First-principles data

Q: What does PET-OMat-S (machine-learned potential) give for MgZn4SeTe4 (space group Imm2, orthorhombic)?
A: The V/N is 29.2 Å³/atom.

Q: What does LDA give for LaNiGe2Sn (space group I4mm, tetragonal)?
A: The V/N is 19.5 Å³/atom.

Q: What does r2SCAN-L give for Au3Si (space group P63/mmc, hexagonal)?
A: The V/N is 17.8 Å³/atom.

Task: estimate the BEEF-vdW result for Ca3Li2Al (space group P4/mmm, tetragonal).
Answer: V/N 29.1 Å³/atom

Task: estimate the PBEsol result for ZnGa2Se3S (space group Cm, monoclinic).
Answer: V/N 22.6 Å³/atom

In the lab, unstrained NbPt2 (Immm) shows a volume of 15.60 Å³/atom (diffraction).
Q: What does r2SCAN+SOC give for NbPt2 (space group Immm, orthorhombic) (+1.6% biaxial strain in the (001) plane)?
A: The V/N is 16.1 Å³/atom.

Task: estimate the SevenNet-l3i5 (machine-learned potential) result for Mn2Mo (space group Fmmm, orthorhombic).
Answer: V/N 12.7 Å³/atom

Task: estimate the PBEsol result for zinc-blende MgSe (space group F-43m, cubic) (-1.2% biaxial strain in the (111) plane).
Answer: V/N 25.8 Å³/atom

Task: estimate the r2SCAN result for BaPdTe (space group F-43m, cubic).
Answer: V/N 30.4 Å³/atom

Task: estimate the r2SCAN+SOC result for AgAu2Cu9 (space group P-3m1, trigonal).
Answer: V/N 13.0 Å³/atom

Q: What does LDA give for Nb5W (space group C2/m)?
A: The V/N is 16.9 Å³/atom.

Task: estimate the PET-OMat-S (machine-learned potential) result for YSc2AlN4 (space group R-3m, rhombohedral) (+0.8% biaxial strain in the (10-10) plane).
Answer: V/N 11.7 Å³/atom

Q: What does r2SCAN give for KNaNb2O6 (space group Pm, monoclinic) (-1.5% biaxial strain in the (001) plane)?
A: The V/N is 12.6 Å³/atom.

Q: What does MACE-MPA-0 (machine-learned potential) give for GaAl3N2P2 (space group Pm, monoclinic)?
A: The V/N is 15.1 Å³/atom.

Experimentally, unstrained W (Im-3m) has a volume of 15.85 Å³/atom (diffraction).
Q: What does PET-OMat-S (machine-learned potential) give for W (space group Im-3m) (+1% uniaxial strain along [111])?
A: The V/N is 16.2 Å³/atom.

Q: What does PET-OMat-S (machine-learned potential) give for Cs2TlInI4 (space group P2/m, monoclinic)?
A: The V/N is 52.1 Å³/atom.

Q: What does r2SCAN give for Na3H2At (space group I4/mmm, tetragonal) (-2% biaxial strain in the (001) plane)?
A: The V/N is 20.4 Å³/atom.

Q: What does r2SCAN+SOC give for TaWMoC3 (space group R3)?
A: The V/N is 10.7 Å³/atom.

Task: estimate the MACE-MPA-0 (machine-learned potential) result for TiNb2Au9 (space group P-3m1).
Answer: V/N 18.2 Å³/atom

In experiments on NiSi (Pnma), the volume is 12.09 Å³/atom (diffraction).
Q: What does r2SCAN give for NiSi (space group Pmmn, orthorhombic)?
A: The V/N is 11.3 Å³/atom.

In the lab, PdF4 (Fdd2) shows a volume of 12.57 Å³/atom (diffraction).
Task: estimate the r2SCAN result for PdF4 (space group Fdd2, orthorhombic).
Answer: V/N 12.5 Å³/atom

Q: What does PET-MAD-S 1.6 (machine-learned potential) give for AcKSe2 (space group R-3m, rhombohedral) (-1% biaxial strain in the (0001) plane)?
A: The V/N is 33.5 Å³/atom.

Task: estimate the MACE-MPA-0 (machine-learned potential) result for La4SnPb3O4 (space group I4mm).
Answer: V/N 23.9 Å³/atom

Q: What does r2SCAN give for CaSr4Se3S2 (space group Cm, monoclinic)?
A: The V/N is 28.7 Å³/atom.